Simulation summary

formula & space group & system & theory & calculated band gap [eV] & measured \\
\hline
Na2In2S3Se & C2 & on the lattice of Ag2In2S3Se & hybrid DFT (HSE06) & 3.2 & unstrained NaInS1.5Se0.5 (alloy, R-3m): band gap 2.89 eV (optical reflectance) \\
LaLuCo2Si2 & Imma & -2.4% uniaxial strain along [100] & DFT (PBEsol) & 0.0 & - \\
MgO & P4_2/mnm & - & DD-PBE0 & 6.7 & MgO (rocksalt, Fm-3m): band gap 7.5 eV (approximate value) \\
Y2C3N6 & C2/m & -2.4% biaxial strain in the (001) plane & LC-ωPBE & 8.6 & - \\
Hg2MgZn3S6 & Cm & - & B3LYP & 2.2 & - \\
ordered Hg0.5Zn0.5Te & I-42d & - & N12 & 0.2 & - \\
Sr2PtRh3 & R-3m & - & DFT (r2SCAN) & 0.0 & - \\
Cs3F2Br & P-3m1 & -4.5% biaxial strain in the (10-10) plane & DFT (PBEsol) & 4.4 & - \\